Simulation summary

monoclinic InGa5N6 (Cm, monoclinic), +3% uniaxial strain along [001], other dimensions held by DFT (r2SCAN) => calculated energy gap 1.32 eV
orthorhombic Ba3HfSn2O9 (Cmmm, orthorhombic) by LAK => calculated energy gap 3.20 eV
HgCdSeTe (I-4m2) by r2SCANh => calculated energy gap 0.49 eV
orthorhombic BaSrZr2O6 (Cmcm, orthorhombic), +1.6% biaxial strain in the (001) plane by DFT-PBEsol => calculated energy gap 3.30 eV
monoclinic AuSbV2O7 (C2, monoclinic), -1.5% biaxial strain in the (001) plane by LDA+U => calculated energy gap 1.88 eV
rhombohedral NaZn2BO3F2 (R32, rhombohedral), at 5 GPa by DFT-PBEsol => calculated energy gap 3.02 eV
trigonal ordered InSe0.75S0.25 (P3m1, trigonal), -2% biaxial strain in the (0001) plane by PBE+D4 => calculated energy gap 0.76 eV
monoclinic ordered WS1.25Se0.75 (Pm, monoclinic) by GW (G0W0@PBE) => calculated energy gap 1.22 eV
MgZnTe2 (R3m) by PBE0 => calculated energy gap 3.05 eV
LaScO3 (P3m1) by GW (G0W0@PBE) => calculated energy gap 5.30 eV; vs measured: LaScO3 (Pnma): band gap = 6.0 eV (onset of optical conductivity)
trigonal SrMg2P2 (P-3m1, trigonal), on the lattice of SrMg2As2 by GW (G0W0@PBE) => calculated energy gap 2.36 eV
trigonal ordered Si0.5Ge0.5 (P-3m1, trigonal) by DFT (LDA) => calculated energy gap 0.44 eV; vs measured: Si0.5Ge0.5 (alloy, amorphous): optical gap = 1.45 eV (film, hydrogenated a-Si,Ge:H, about 50 at.% Ge, glow discharge, Tauc plot)
tetragonal CsPbI3 (caesium lead triiodide) (I4/mcm, tetragonal), +2.4% uniaxial strain along [100] by HSE06@PBE => calculated energy gap 1.85 eV
orthorhombic ZrTa2C3 (Immm, orthorhombic) by DFT-PBEsol => calculated energy gap 0.00 eV
tetragonal perovskite barium metatitanate by hybrid DFT (HSE06) => calculated energy gap 3.23 eV; vs measured: band gap = 3.3 eV (perovskite, approximate)
tetragonal Hf2SnSiO8 (I-4m2, tetragonal), +1% biaxial strain in the (001) plane by PBE0 => calculated energy gap 6.18 eV